Computed values

[SevenNet-l3i5 (machine-learned potential)] ZnSnN2 [P3m1]: relative energy E_rel (reference: Ima2 structure) = -247.5 meV per atom
[r2SCAN] ZrTi3N4 [Cmmm]: D(E) averaged from about 0.2 eV below to about 0.2 eV above EF = 0.415 states/eV per atom
[r2SCAN] trigonal HgSe₂Zn [P3m1], +2% equibiaxial strain in (0001): strain component in the direction normal to (0001) = -1.476 %
[PBE+SOC] Re₂STe₃, 2D sheet (remark: doubtful): WF = 4.2 eV
[PBE0@PBE] trigonal Mg₃PSb [P3m1], under 2 GPa: theoretical lowest direct band-gap energy E_dir = 2.070 eV
[PET-OMat-S (machine-learned potential)] rhombohedral HgSeTeZn [R3m]: frequency of the lowest Γ-point optical mode (negative values denote imaginary frequencies) = 30.53 cm-1
[PBEsol] orthorhombic perovskite barium titanium oxide: relative permittivity εr (electronic contribution, averaged over directions) = 6.032, zero-frequency electronic refractive index (directional average) = 2.456; vs lab value: refractive index 2.395 (orthorhombic, at 589 nm, least principal value); BaTiO3 (P4mm): electronic permittivity 5.8 (square of refractive index)
[LDA] NiAs-type chromium(II) telluride [P6₃/mmc]: magnetization M = 1.8 Bohr magnetons per atom; vs lab value: saturation moment per atom 1.25 μB
[MACE-MPA-0 (machine-learned potential)] AlIn3O6 [R3]: heat of formation = -2.0 eV/atom
[PET-OMAD-S (machine-learned potential)] Hf3Sb2S3 [P-62m] (remark: without LO-TO splitting): maximum zone-center phonon frequency (no LO-TO splitting) = 381 cm-1
[PBE+D3(BJ)] MoW3S6Se2 [Cm], +1.6% uniaxial strain along [001], other dimensions held (remark: doubtful): me* = 0.55 m0
[PBE] tetragonal Be₁₂Fe [I4/mmm]: D(E) averaged from about 0.4 eV below to about 0.4 eV above EF = 0.215 states/eV per atom
[r2SCAN] tetragonal Ga₂InSb₃ [I-4m2]: atomic volume = 31 Å^3/atom
[WC] monoclinic LuNi₄Si₄Y [C2/m]: D(E) averaged from about 0.2 eV below to about 0.2 eV above EF = 0.605 states/eV per atom
[r2SCAN] GeSi5N8 [Pm], +2% uniaxial strain along [010]: longest center-to-vertex distance in the N coordination polyhedron = 1.832 Å, mean transverse strain ε_trans = -0.371 %
[MACE-MPA-0 (machine-learned potential)] orthorhombic Fe₃Mn₂Ni₃Pt₄ [Amm2]: frequency of the lowest Γ-point optical mode (negative values denote imaginary frequencies) = 73.88 cm-1
[PBEsol] B2 MnNi: atomic volume = 12 Å^3/atom; vs lab value: volume 13.23 Å³/atom (diffraction)
[TPSS] WMoS3O [Amm2]: D(E) averaged from about 0.4 eV below to about 0.4 eV above EF = 0.549 states/eV per atom
[PBE+U] orthorhombic Na₂O₁₅V₅Y [Cmmm]: highest spin magnetic moment among all atomic sites = 0.000 Bohr magnetons
[r2SCAN] orthorhombic AlN₃ScY [Imm2]: atomic volume = 12 Å^3/atom
[GFN1-xTB (tight binding)] WZ aluminium arsenide, +2% equibiaxial strain in (0001): frequency of the lowest Γ-point optical mode (negative values denote imaginary frequencies) = 42.96 cm-1
[r2SCAN] rhombohedral AlGaN₂ [R-3m], at the lattice parameters of ScGaN₂: theoretical lowest direct band-gap energy E_dir = 2.085 eV
[PBEsol] Ga7As6Sb [I-4m2], +1.6% biaxial strain in the (001) plane: strain component in the direction normal to (001) = -1.476 %
[r2SCAN] trigonal F₆MgNaNi [P-31c]: highest spin magnetic moment among all atomic sites = 2.210 Bohr magnetons
[PBEsol] Ti4CN3 [R-3m], +3% biaxial strain in the (0001) plane, other dimensions held: D(E) averaged from about 0.2 eV below to about 0.2 eV above EF = 0.394 states/eV per atom, strain energy per atom = 34.45 meV per atom, average in-plane stress (tensile positive) = 18.42 GPa
[MACE-MPA-0 (machine-learned potential)] Cu6InSn [P4/mmm]: heat of formation = 0.0 eV/atom
[PBE] orthorhombic BaO₆SrZr₂ [Pmm2], +0.75% equibiaxial strain in (001): strain energy per atom = 1.594 meV per atom, average in-plane stress (tensile positive) = 2.279 GPa
[PBE] Hf2ZrWC4 [C2/m], -1% biaxial strain in the (100) plane: D(E) averaged from about 0.2 eV below to about 0.2 eV above EF = 0.290 states/eV per atom, strain energy per atom = 4.154 meV per atom, average in-plane stress (tensile positive) = -5.766 GPa
[PBE+U] trigonal CuGaOTe [P3m1], under 1.5 GPa: D(E) averaged from about 0.2 eV below to about 0.2 eV above EF = 0.434 states/eV per atom, average band velocity magnitude at EF = 4.746 10⁵ m/s
[PBE+U] trigonal BO₅SrV [P3₁21]: magnetization M = 0.0 Bohr magnetons per atom
[rev-vdW-DF2] Ge2Sc2Te5 [P-3m1], +1% biaxial strain in the (0001) plane: atomic volume = 29 Å^3/atom
[PBE] tungsten(IV) sulfide (WS₂), 2D sheet, +4.5% uniaxial strain along the shortest lattice vector: theoretical lowest direct band-gap energy E_dir = 1.572 eV